DFT results

HSE06 run on AgTh3AsO5 [P4/nmm] finished: calculated band gap = 0.95 eV
phonons alone in PBEsol, at 300 K run on YCaTe2 [P4/mmm, No. 123] finished: mean free path of electrons at 300 K = 8.3 nm
r2SCAN run on Zr2BN [Cmcm, No. 63] finished: volume = 12.9 Å³/atom
PBEsol run on thallium aluminum molybdate [P-3m1, No. 164] finished: formation energy = -2.11 eV/atom
r2SCAN run on Au3Fe [P4/mmm, No. 123] finished: magnetic moment = 0.00 μB/atom [experiment: Au3Fe (alloy, Fm-3m): saturation moment per atom = 0.725 μB]
r2SCAN run on SnNb6Sb [Pm-3, No. 200] finished: spin polarisation of the current, negative for the minority spin = 0.0 %
strained cells' levels (r2SCAN, without spin-orbit coupling) run on CdBaAsI [P-3m1, No. 164], temperature: 300, bands: hse06, carriers: electrons, doping: 19 finished: electrons' deformation potential = 3.7 eV
PBE run on CuNdOTe [P4/nmm, No. 129] finished: volume = 20.2 Å³/atom
r2SCAN run on GaNiCaGe [Cmcm, No. 63] finished: share of sunlight that a flat surface absorbs = 42 %, plasmonic quality −ε1/ε2 at 633 nm = 0.33, reflectance at 633 nm = 54 %, transmittance of daylight through a film 10 nm thick = 37 %, contrast of the reflectance between polarisations at 633 nm = 24 points, mean ε2 of the transitions between bands from 800 to 2500 nm = 23.5
r2SCAN+rVV10 run on KSbBr4 [Pnna, No. 52] finished: calculated Kane energy of the transition across the least direct gap = 1.37 eV
r2SCAN run on Ca3MgGe5O14 [P321] finished: electronic permittivity = 3.26, lowest optical vibration = 73 cm⁻¹, highest vibration at Γ, with the longitudinal shift = 877 cm⁻¹, polar coupling factor 1/ε∞ − 1/ε0 = 0.244
PBEsol, at 300 K with vibrations run on vanadium diphosphide [C2/m, No. 12] finished: volume at 300 K with vibrations by PBEsol = 13.36 Å³ per atom
r2SCAN+D4 run on cadmium telluromolybdate [P-42_1m, No. 113] finished: formation energy = -1.68 eV/atom
r2SCAN+rVV10 run on InHgY3Cl12 [Cm, No. 8] finished: volume = 30.7 Å³/atom
G0W0 with spin-orbit coupling run on barium hexafluoroplumbate(IV) [R-3, No. 148] finished: calculated band gap = 6.96 eV
HSE06 run on Mg2Ti3B2O4 [R-3m] finished: density = 4.52 g/cm³